First-principles data

Crystal  Symmetry  System  Method  Result  observed
Ta2GaC MAX phase  P63/mmc  Na substituting for Ta, 1 in 16  r²SCAN+SOC  density of states within about 0.4 eV of the Fermi energy 0.310 states/eV per atom  -
bismuth oxytelluride  I4/mmm  Hf on the Bi site, 1 in every 10 substituted  GGA-PBEsol  density of states within about 0.4 eV of the Fermi energy 0.178 states/eV per atom  -
ZrTiTe4  P2/m  S on the Te site (next to 1 Ti and 2 Zr), 1 in every 16 substituted  HSE06+D3(BJ)  density of states within about 0.4 eV of the Fermi energy 0.244 states/eV per atom  -
NbMoNi2Al4  P-4m2  neutral missing Mo atom, 32 atoms/cell  OFR2  density of states within about 0.4 eV of the Fermi energy 0.822 states/eV per atom  -
OsRu2Pd4  C2/m  -  r²SCAN  density of states within about 0.4 eV of the Fermi energy 1.087 states/eV per atom; mixing energy relative to Os3Pd4 and Ru3Pd4 in the C2/m structure -7.576 meV atom⁻¹  -
TiTaCo3Cu  R3m  -  optPBE-vdW  density of states within about 0.4 eV of the Fermi energy 1.358 states/eV per atom  -
Ag3BiTe4  C2/m  Sb on the Te site (next to 4 Ag and 2 Bi), 1 in every 12 substituted  HSE  density of states within about 0.4 eV of the Fermi energy 0.371 states/eV per atom  -
L12 Fe3Ge  -  -  GGA-PBEsol  density of states within about 0.4 eV of the Fermi energy 0.936 states/eV per atom; degree of spin polarisation around EF -54.29 %; largest local spin magnetic moment μ_spin 2.147 μ_B  ordered moment = 2.2 μB (for Fe, magnetization and Mossbauer spectroscopy)